{"formula": "CsCl-type SrO", "case": "pressurized to 10 GPa", "xc": "r2SCAN meta-GGA", "V/N [Å³ per atom]": 13.9, "observed": "SrO (Fm-3m) at ambient pressure: volume 14.99 Å³/atom (diffraction)"}
{"formula": "Nb₃TiCN₃", "sg": "P3m1, No. 156", "xc": "PET-MAD-S 1.6 (machine-learned potential)", "V/N [Å³ per atom]": 10.8}
{"formula": "Bi3InS6", "sg": "R3m", "case": "at 0.5 GPa", "xc": "MACE-MPA-0+D3(BJ) (machine-learned potential)", "V/N [Å³ per atom]": 24.6}
{"formula": "NdSiO", "sg": "C2/m, No. 12", "xc": "SevenNet-0 (machine-learned potential)", "remark": "not the ground state", "V/N [Å³ per atom]": 19.0}
{"formula": "SnMg₈Si₃O₁₆", "sg": "Pm, No. 6", "xc": "rigid-ion Morse (force field)", "V/N [Å³ per atom]": 10.9}
{"formula": "Nb₄WCr₃N₄ (niobium tungsten chromium nitride)", "sg": "Amm2, No. 38", "xc": "DFT (PBEsol)", "V/N [Å³ per atom]": 11.2}
{"formula": "SrRaSTe", "sg": "P2₁/m, No. 11", "case": "Pm ordering, 50% unlike pairs", "xc": "r2SCAN meta-GGA", "V/N [Å³ per atom]": 36.8}
{"formula": "intermetallic VNbWRu₃", "sg": "P4mm, No. 99", "xc": "r2SCAN meta-GGA", "V/N [Å³ per atom]": 14.7}
{"formula": "intermetallic Ir₃Co", "sg": "I4/mmm, No. 139", "case": "+2% [001] uniaxial strain", "xc": "DFT-LDA", "remark": "doubtful", "V/N [Å³ per atom]": 13.0}
{"formula": "Ta5W3", "sg": "P4/mmm", "case": "-2.4% uniaxial strain along [001]", "xc": "PET-OMAD-S (machine-learned potential)", "V/N [Å³ per atom]": 16.7}
{"formula": "intermetallic Co₂NiSn", "sg": "P4/mmm, No. 123", "xc": "SevenNet-0 (machine-learned potential)", "V/N [Å³ per atom]": 13.0}
{"formula": "CsPbI3", "sg": "Cmcm", "case": "+0.8% biaxial strain in the (001) plane", "xc": "WC", "V/N [Å³ per atom]": 44.6, "observed": "unstrained CsPbI3 (Pnma): volume 47.46 Å³/atom (295 K, diffraction)"}